Simulation summary

- CrWN2 [P3m1], P3m1 order with 6% unlike pairs: PBE density 11.80 g/cm³, mean distance to the nearest neighbour 2.096 Å, lattice constant a 2.796 Å, lattice constant c 21.93 Å
- ordered HfPtSe1.5S2.5, two-dimensional (2D) nanosheet, in-plane εxx = εyy = +3%: PBEsol hole mass (harmonic mean over directions) 1.274 m_e, mean in-plane stress, positive in tension 2.193 N/m
- ilmenite-type potassium metaantimonate: HSE06 calculated band gap 4.58 eV
- SSeSn [P-3m1, No. 164], (0001)-plane biaxial strain: +1.5%, cell clamped out of plane: r2SCAN+rVV10 mean electron effective mass 0.34 m_e
- wurtzite aluminum arsenide: PBE volume 23.5 Å³/atom; vs experiment: AlAs (F-43m): volume = 22.67 Å³/atom (diffraction)
- Ca3I8Sn [P3m1, No. 156]: LDA calculated band gap 1.99 eV
- GeS (germanium monosulfide) [P6_3/mmc, No. 194]: rVV10 density 4.053 g/cm³, mean distance to the nearest neighbour 2.783 Å, lattice constant a 3.822 Å, lattice constant c 6.783 Å, shortest distance from Ge to another atom 2.783 Å; vs experiment: GeS (amorphous): density = 3.31 g/cm³ (red-brown form, specific gravity)
- zinc-blende Si0.5Ge0.5 [F-43m, No. 216], pressurized to 4 GPa: PW91 bulk modulus 87 GPa
- Si (silicon) [C2/m, No. 12], [100] axis strained uniaxially by +2.4%: PET-MAD-S 1.6 (machine-learned potential) energy relative to the unstrained cell 4.552 meV/atom, uniaxial stress, positive in tension 2.884 GPa
- In8Te3Se3S2 [P3m1], -2.4% uniaxial strain along [1-100]: PET-OMat-S+D3(BJ) (machine-learned potential) volume 30.5 Å³/atom
- TiS2 (titanium disulfide) [P-3m1, No. 164], -1.5% (0001) biaxial strain: PBE+D3(BJ) lattice constant a 3.311 Å, lattice constant c 5.533 Å, density 3.540 g/cm³, mean distance to the nearest neighbour 2.400 Å, shortest distance from Ti to its first shell of neighbours 2.400 Å, longest distance from Ti to its first shell of neighbours 2.400 Å; vs experiment: unstrained TiS2 (P-3m1): a = 3.41, c = 5.702 Å (298 K, powder X-ray diffraction), density = 3.22 g/cm³ (293 K)
- ordered W0.75Mo0.25O3 [Amm2, No. 38], [010] axis strained uniaxially by +2.4%: PET-MAD-S 1.6 (machine-learned potential) energy relative to the unstrained cell 5.072 meV/atom, uniaxial stress, positive in tension 4.884 GPa
- Hf2N4NbTi [Pmn2_1, No. 31], +1% (001) biaxial strain: rSCAN volume 11.0 Å³/atom
- HfSi5N8 [I-4], +1.6% uniaxial strain along [001], other dimensions held: PBEsol calculated band gap 3.26 eV
- N3NbTi2 [P-3m1, No. 164], +2.4% (0001) biaxial strain: PBE lattice constant a 3.108 Å, lattice constant c 7.362 Å, density 6.220 g/cm³, mean distance to the nearest neighbour 2.158 Å, shortest distance from N to its first shell of neighbours 2.142 Å, longest distance from N to its first shell of neighbours 2.215 Å
- ordered ReS0.5Se1.5 [P3m1, No. 156], same cell size and shape as W2SSe3: r²SCAN density of states within about 0.2 eV of the Fermi level 0.809 states/eV per atom
- ordered InP0.25As0.75 [Pc, No. 7]: r²SCAN (remark: doubtful: it includes the strain energy of another functional's geometry) energy relative to the Pmm2 order 0.040 meV/atom
- GeMoTe3, sheet: PBE net magnetic moment 0.51 μB/atom
- CdGeO4Sn2 [Cm, No. 8], same cell size and shape as MgSn2GeO4: HSE06@PBE calculated band gap 1.62 eV
- Mg2N2Pb [P-3m1, No. 164]: PBE density 6.333 g/cm³, mean distance to the nearest neighbour 2.277 Å, lattice constant a 3.621 Å, lattice constant c 6.553 Å, mean distance from the Pb site to its 6 nearest neighbours 2.857 Å
- GeS4Sb2, two-dimensional (2D) nanosheet, same cell size and shape as GeSb2Se4: LDA (remark: doubtful) work function 5.28 eV
- RuCoPdNi [Pmmm]: PW91 density of states within about 0.2 eV of the Fermi level 1.368 states/eV per atom, mean Fermi velocity 2.601 10⁵ m/s, spin polarisation near the Fermi level -16.58 %, largest spin moment on one atom 1.815 μB
- ordered RuBr1.5I1.5 [Amm2, No. 38], +1.2% (100) biaxial strain: rev-vdW-DF2 density of states within about 0.2 eV of the Fermi level 0.780 states/eV per atom
- Ba2InO6Os [Fm-3m, No. 225]: r²SCAN (remark: not the ground state) formation energy -2.22 eV/atom
- BiI3 (bismuth triiodide) [C2/m, No. 12]: PBE+D3(BJ) lowest optical phonon at the zone centre (negative if imaginary) 31.52 cm⁻¹, mean electronic relative permittivity 6.532, long-wavelength refractive index (mean over directions) 2.556; vs experiment: BiI3 (R-3): electronic permittivity = 6.4 (along c), refractive index = 3.13 (single crystal, at 1000 nm)
- Cu2In2S3Se [C2], +1% uniaxial strain along [010], other dimensions held: PBEsol lowest optical phonon at the zone centre (negative if imaginary) 67.40 cm⁻¹
- HfMoN2 [P-6m2, No. 187]: PBEsol lowest optical phonon at the zone centre (negative if imaginary) 156.6 cm⁻¹
- InSSbTe2, two-dimensional (2D) nanosheet, same cell size and shape as BiSbSTe2: HSEsol calculated band gap 0.67 eV
- Sn2Si5Ge7 [Imm2], Imm2 order with 48% unlike pairs: LDA (remark: doubtful: it includes the strain energy of another functional's geometry) formation energy 0.05 eV/atom
- CdAlTlTe4 [I-4], on the lattice of CdAlInTe4: LAK hole mass (harmonic mean over directions) 0.254 m_e
- MoSe4V [Cmmm, No. 65]: SevenNet-l3i5 (machine-learned potential) (remark: doubtful: it relaxed to a cell whose proportions differ from the given one's by over 8%) formation energy -0.34 eV/atom
- ordered CdS0.5Se0.5 [R3m, No. 160]: r2SCAN+D4 (remark: doubtful: the differences between the cells may be largely numerical noise or rounding) mean electron effective mass 0.12 m_e